DFT results

formula & space group & theory & remark & result & experimental value \\
\hline
Al2Cu2Pd2TaTi & P-4m2 & PBEsol & without LO-TO splitting & highest phonon wavenumber at q = 0 (without LO–TO splitting) 299 cm^-1 & - \\
BaN2Si & Cmce & HSE06 & - & cell volume per atom 15.1 Å³ per atom & volume 15.09 Å³/atom (150 K, diffraction) \\
Ge2SSnTe2 & P3m1 & r²SCAN-L & - & cell volume per atom 27.7 Å³ per atom & - \\
AlRhW & P3_112 & HISS+SOC & - & cell volume per atom 14.4 Å³ per atom & - \\